First-principles data

[r2SCAN] L12 ScIr3 in Pm-3m: volume = 15.0 Å³ per atom
[r2SCAN+U+rVV10] VBr3 in C2/m: volume = 27.7 Å³ per atom
[PBE] PaUZn2 in F-43m: volume = 20.3 Å³ per atom
[PBE] tetragonal Sb₂O₃ in P4₂/nmc: volume = 18.0 Å³ per atom [expt.: Sb2O3 (Fd-3m): volume 17.34 Å³/atom (diffraction)]